Simulation summary

crystal  space group  system  method  computed minimum vertical band gap [eV]  lab value
Na₃ScI₆  Fm3̄m, No. 225  at a pressure of 3 GPa  DFT-HSE06  3.170  -
Sn₂ZrTiO₄S₂  I4mm, No. 107  -  DFT-HSE06  1.796  -
PtS2  -  sheet  HSE06@PBE  2.711  -
Ba2LaNbO6  C2/m  -1% biaxial strain in the (100) plane  HSE06@PBE  5.171  -
WZ InP  -  +1.2% uniaxial deformation along [0001]  RPBE  0.762  InP (P63mc): band gap = 1.42 eV (nanostructure, 300 K, photoluminescence)
ZrSi₂O₆  C222, No. 21  -  DFT-HSE06  6.915  -
tetragonal perovskite BaTiO₃  -  -  DFT-r2SCAN  2.708  smallest direct gap = 3.05 eV (tetragonal, single crystal, 298 K, from k^2 extrapolation, optical absorption edge)
Pb₃SnTi₂O₉  P4/mmm, No. 123  -  HSEsol  2.946  -
GeSe  -  free-standing 2D crystal  DFT (LDA)  0.974  -
α-quartz GeO₂  P3₁21, No. 152  -  PBEsol0  6.064  band gap = 6.6 eV (hexagonal, quartz type)
LaBiGa2O6  P4/mmm  at 10 GPa  PBE0@PBE  5.200  -
Ga₂PAs  Pmn2₁, No. 31  +2% (001) biaxial strain, out-of-plane dimension fixed  HSE06@PBE  1.570  GaP0.5As0.5 (alloy, F-43m): smallest direct gap = 2.04 eV (polycrystal, 1e+17 carriers per cm³, 300 K, electroreflectance)
Sr4N2O  I4/mmm  -  r2SCANh  0.806  -
rhombohedral WS₂  -  -  TPSS  1.954  smallest direct gap = 2.06 eV (3R, 77 K, A exciton transition energy, exciton binding not added)
Cd₂SnGeO₆  R3, No. 146  -  HSE06@PBE  2.667  -
WMo3Se3S3Te2  Pm  -  GW (G0W0@PBE)  1.067  -